Simulation summary

Compound & Symmetry & System & Functional & Remark & Result & experimental value \\
\hline
Pt3S4Te2 & #12 & Sb incorporated on the Te sublattice (Sb_{Te}), 1/6 substitution & r²SCAN+D3(BJ) & - & a-axis lattice constant 6.446 Å; b 11.15 Å; unit cell dimension c 5.169 Å; average nearest-neighbor distance at the 3-coordinate dopant site 2.665 Å; relative change in mean atomic volume -6.622 % & - \\
Cu2ZnO4 & #141 & Cd incorporated on the Zn sublattice (Cd_{Zn}), 1/4 substitution & hybrid DFT (HSE06) & not the ground state & substitution energy 1.31 eV & - \\
PdAg2GaF6 & #2 & (110) slab, thickness t = 6.5 Å & hybrid DFT (HSE06) & - & electron work function 6.47 eV & - \\
TiAl3 & - & (111)-oriented slab, approximately 11 Å thick, with Ir on the outermost Al sites & BEEF-vdW & - & D(E) averaged from about 0.2 eV below to about 0.2 eV above EF 0.747 states/eV per atom & - \\
W7Ag & #65 & (010) slab, thickness t = 4.4 Å & vdW-DF3-opt1 & - & electron work function 4.73 eV & - \\
LiNbO3-type ZnGeO3 & R3c & B substituting for Ge, 1 in 8 & hybrid DFT (HSE06) & doubtful: it includes the strain energy of another functional's geometry & substitution energy 1.59 eV & - \\
BaAgCuSb2 & #129 & (100) slab, thickness t = 7.1 Å & DFT-PBEsol & - & γ_surf 0.68 J/m2 & - \\
La2Ir4InGa3 & #115 & Ru incorporated on the Ir sublattice (Ru_{Ir}) (site 1 of 3), 12.5% Ru doping & OFR2 & - & D(E) averaged from about 0.4 eV below to about 0.4 eV above EF 0.504 states/eV per atom & - \\
ZrMnGe2 & #129 & Zn incorporated on the Mn sublattice (Zn_{Mn}), 1/8 substitution & DFT (r2SCAN) & doubtful: the reference from which the result counts may be unsound & substitution energy 0.08 eV & - \\
BaAu2Sn & P63/mmc & - & BEEF-vdW & - & D(E) averaged from about 0.4 eV below to about 0.4 eV above EF 0.496 states/eV per atom & - \\
Ge4SSe3 & #4 & I incorporated on the Se sublattice (I_{Se}) (site 1 of 3), 1/12 substitution & hybrid DFT (HSE06) & - & computed max. energy gap near EF 1.304 eV; computed HOMO-LUMO gap 0.000 eV & GeS0.25Se0.75 (alloy, Pnma): band gap = 1.27 eV (nanostructure, diffuse reflectance) \\
Sn4GeSi9 & #8 & neutral Sn vacancy (V_{Sn}) (site 2 of 4), 42-atom supercell & DFT-PBEsol & - & D(E) averaged from about 0.4 eV below to about 0.4 eV above EF 0.183 states/eV per atom & - \\
LaTlSeTe & #160 & - & hybrid DFT (HSE06) & - & mean atomic volume 35.3 A^3/atom & - \\
Sr3Mn2O7 & #139 & - & PBEsol+DMFT & not the ground state & maximum dynamically screened moment of a d shell in the paramagnetic state 2.929 μB; instantaneous d-shell moment (maximum over sites) 3.137 μB & - \\
CdZnS2 & #122 & - & PET-OMAD-S (machine-learned potential) & - & G_Hill 24.73 GPa; VRH Young's modulus 66.13 GPa; c11 88.31 GPa; c12 58.51 GPa; c13 57.79 GPa; c33 84.83 GPa & - \\
Zr2V3W & #166 & neutral Zr vacancy (Vac_{Zr}), 24-atom supercell & HISS & - & D(E) averaged from about 0.4 eV below to about 0.4 eV above EF 0.945 states/eV per atom & - \\
Mg5Rh6Cu & #12 & Pd incorporated on the Rh sublattice (Pd_{Rh}) (next to 2 Cu, 6 Mg and 6 Rh), 1/12 substitution & DFT (r2SCAN) & - & a-axis lattice constant 7.514 Å; b 13.00 Å; unit cell dimension c 4.336 Å; average nearest-neighbor distance at the 14-coordinate dopant site 2.833 Å; relative change in mean atomic volume 0.351 % & - \\
Pb2HgO2Cl2 & #12 & (010) slab, thickness t = 9.7 Å & MS2 & doubtful: it includes the strain energy of another functional's geometry & γ_surf 0.38 J/m2 & - \\
SnSSe & - & neutral Sn vacancy (next to 4 S and 2 Se) in a sheet, 24-atom cell & DFT (r2SCAN) & - & ionisation energy 5.95 eV & - \\
Cs4AsI & #12 & - & DFT (r2SCAN) & - & a-axis lattice constant 11.07 Å; b 6.386 Å; unit cell dimension c 10.68 Å; calculated density 3.438 g/cm3; mean NN distance 3.643 Å; nearest-neighbor distance averaged over Cs atoms 3.604 Å & - \\
TiNbVSn & F-43m & (110) surface, 6.8 Å film & DFT-PBEsol & - & electron work function 4.42 eV & - \\
Cd2Sn2P3As & #5 & - & DFT-PBEsol & - & formation energy -0.08 eV/atom & - \\
BaCuGe3 & - & (100)-oriented slab, around 9 Å in thickness, indices relative to the ordered structure's axes, outermost Cu exchanged for Au & DFT (LDA) & - & electron work function 3.89 eV & - \\
CaLaAgTe3 & #11 & (010) slab, thickness t = 10.8 Å & hybrid DFT (HSE06) & - & ionisation energy 5.12 eV & - \\
Mg3Zn4O7 & #5 & neutral O vacancy (V_{O}) (site 2 of 4), 28-atom supercell & AM05 & - & computed max. energy gap near EF 2.139 eV; computed HOMO-LUMO gap 2.139 eV & - \\
SrCO3 & #40 & (110) slab, thickness t = 5.4 Å & HISS & - & computed minimum direct band gap 5.938 eV & - \\
Sr2CuO3 & Immm & Sb substituting for Cu, 1 in 5 & DFT-PBEsol & doubtful: the average over energy may be far from the value at the Fermi level itself, and can even change the other way & D(E) averaged from about 0.4 eV below to about 0.4 eV above EF 0.146 states/eV per atom & - \\
Mg4La5Ag & #123 & - & vdW-DF2 & - & D(E) averaged from about 0.4 eV below to about 0.4 eV above EF 1.091 states/eV per atom & - \\
NaBi2TaO6 & #146 & neutral O vacancy (V_{O}) (2-fold site), vs. pure elements, 40 atoms/cell & OFR2 & doubtful: it includes the strain energy of another functional's geometry & defect formation enthalpy ΔHf 4.85 eV & - \\
Na2SiTeO6 & R3 & neutral Te vacancy, 40-atom cell & TM & doubtful & computed max. energy gap near EF 1.607 eV & - \\
CeO & #225 & (001) slab, thickness t = 7.4 Å & DFT (r2SCAN) & - & electron work function 2.33 eV & - \\
NiV2S4 & C2/m & - & DFT (LDA) & - & D(E) averaged from about 0.2 eV below to about 0.2 eV above EF 0.762 states/eV per atom & - \\